Crystal	Space group	experimental value	Functional	Result
triclinic Fe2HfSe4	#2	-	r²SCAN+rVV10	density 6.25 g/cm³; energy above competing phases 24 meV/atom; cohesive energy 4.76 eV/atom
monoclinic Pt4CuSb3	#12	-	r²SCAN+rVV10	net magnetic moment 0.00 μB/atom
SrInRhO4	P63mc	-	r²SCAN	density 6.52 g/cm³; energy above competing phases 316 meV/atom; cohesive energy 4.61 eV/atom
trigonal BiSnTe3	#162	-	r²SCAN+rVV10	volume 36.1 Å³/atom
(2 1 0)-oriented cubic Ti2MnCo surface	#225	-	r²SCAN	surface energy 2.49 J/m2
CuHfO3	P21	-	r²SCAN	volume 11.1 Å³/atom
cotunnite-type ZrO2	Pnma	ZrO2 (P21/c): band gap = 5.5 eV; ZrO2 (monoclinic, P21/c): smallest direct gap = 5.3 eV (electron energy loss spectroscopy)	HSE06	calculated least direct gap 4.44 eV; calculated band gap with spin-orbit coupling 4.42 eV
trigonal NiTiTe2	#164	-	r²SCAN+rVV10	shear modulus 49 GPa; Young's modulus 115 GPa